1. LaPd2Au in R-3m: SCAN (remark: doubtful: it includes the strain energy of another functional's geometry) E_form -0.77 eV atom⁻¹
2. CrFeF6 in R-3, #148: r2SCAN (remark: not the ground state; doubtful) average electron effective mass 4.33 m_e
3. TaNbInC in P-6m2, #187: PET-MAD-S 1.6 (machine-learned potential) E_form -0.51 eV atom⁻¹
4. Mg4PdAg in P4/mmm, #123: r2SCAN+SOC density of states N(E) averaged over approximately EF ± 0.2 eV 0.330 states/eV per atom
5. AgCd2AlS4 in I-42m, #121: r2SCAN+rVV10+SOC calculated minimum direct energy gap 1.829 eV
6. CGe8Si3 in P3m1, #156: r2SCAN calculated Eg 0.00 eV
7. ZnHg3Se4 in R3m: MACE-MPA-0 (machine-learned potential) frequency of the lowest Γ-point optical mode (negative values denote imaginary frequencies) 18.77 cm^-1
8. Ti2CoAl3 in R-3m, #166, at 8 GPa: HSE06 (remark: without LO-TO splitting) top zone-centre optical mode 586 cm^-1
9. ordered GaP0.4As0.4Sb0.2 in Imm2, #44: GFN1-xTB (tight binding) V/N 24.3 Å3/atom
10. HfNbGe2 in R-3m, #166: PBEsol frequency of the lowest Γ-point optical mode (negative values denote imaginary frequencies) 126.6 cm^-1, basal-plane resistivity due to electron-phonon scattering at 300 K 50.16 uOhm cm, ρph(300 K) along c 68.86 uOhm cm, electron-phonon mass enhancement parameter λ 0.712, mean free path le of conduction electrons at 300 K 2.921 nm
11. Ca2Co4B4ON in Cmmm, #65, +2.4% uniaxial strain along [100]: r2SCAN density of states N(E) averaged over approximately EF ± 0.4 eV 0.515 states/eV per atom, strain energy 5.563 meV atom⁻¹, uniaxial stress (tension positive) 6.972 GPa
12. ordered Mg0.75Cd0.25Te in P-43m, #215, -1.5% uniaxial strain along [111]: DD-r2SCANH calculated Eg 3.13 eV; vs experimental value: Mg0.75Cd0.25Te (alloy, F-43m): band gap = 2.8 eV (film)
13. CdSc2ZrO in P4/mmm: r2SCAN theoretical density 5.869 g/cm^3, average distance from each atom to its closest neighbor 2.398 angstrom, length of lattice vector a 4.415 angstrom, c-axis length 4.492 angstrom, mean Cd-site bond distance (CN = 12) 3.140 angstrom
14. MgSc2CSn in P4/mmm, #123: SCAN density of states N(E) averaged over approximately EF ± 0.2 eV 0.117 states/eV per atom
15. TiMnRhGe in F-43m: SCAN direction-averaged hole mass mh (harmonic mean) 0.382 m_e
16. HfTiNbIn in P4mm, #99: PBEsol V/N 19.1 Å3/atom
17. ZrInZn2 in P4/mmm, #123: PBEsol intrinsic resistivity at 300 K 14.6 uOhm cm
18. BiSAt in P2_1/m, #11, +4.5% uniaxial strain along [100]: r2SCAN+D3(BJ) V/N 37.3 Å3/atom
19. InGeSbSe4 in R3m, #160, +6.75% shear strain between [11-20] and [0001]: r2SCAN+rVV10 strain energy 5.868 meV atom⁻¹, shearing stress (τ) 1.061 GPa
20. AlB2-type CrB2 in P6/mmm, +0.75% biaxial strain in the (11-20) plane: r2SCAN frequency of the lowest Γ-point optical mode (negative values denote imaginary frequencies) 410.0 cm^-1
21. InBiS3 in Pnma, #62: PBEsol V/N 23.6 Å3/atom
22. LaNiCuGa in R3m, #160: PBEsol ΘD (elastic) 269.7 K
23. W4V2CN in P-3m1, #164: MS0 (remark: doubtful: it includes the strain energy of another functional's geometry) E_form 0.24 eV atom⁻¹
24. ScVO4 in Cmcm, #63: PBEsol V/N 13.0 Å3/atom; vs experimental value: ScVO4 (I41/amd): volume = 11.79 Å³/atom (296 K, diffraction)
25. RbAcTe2 in P6_3/mmc, #194: optB86b-vdW V/N 42.7 Å3/atom
26. Ca4CuAu3Ga2 in Cm, #8: PBEsol incompressibility 64 GPa
27. ZrNbO4F in P2221: LDA calculated Eg 3.14 eV
28. PH2F3 in Cmcm, #63: HSE06+D3 frequency of the lowest Γ-point optical mode (negative values denote imaginary frequencies) -27.49 cm^-1
29. Co3NiF4Br4 in Cm, #8: PBEsol+DMFT highest long-lived on-site d-electron moment in the paramagnetic (PM) phase 2.915 μ_B, largest instantaneous d-shell moment m_inst 2.930 μ_B
30. ordered Hg0.25Zn0.5Cd0.25S0.25Se0.75 in Cm, #8, +0.75% biaxial strain in the (001) plane: HSE06 V/N 25.3 Å3/atom
31. Ti2N2Se in P-3m1, #164, on the lattice of Hf2N2Se: r2SCAN average distance from each atom to its closest neighbor 2.191 angstrom, mean Ti-site bond distance (CN = 4) 2.076 angstrom
32. α-NaFeO2-type SrHfN2 in R-3m, +2% biaxial strain in the (0001) plane: PBEsol strain energy 12.66 meV atom⁻¹, avg. in-plane stress (+ = tension) 7.184 GPa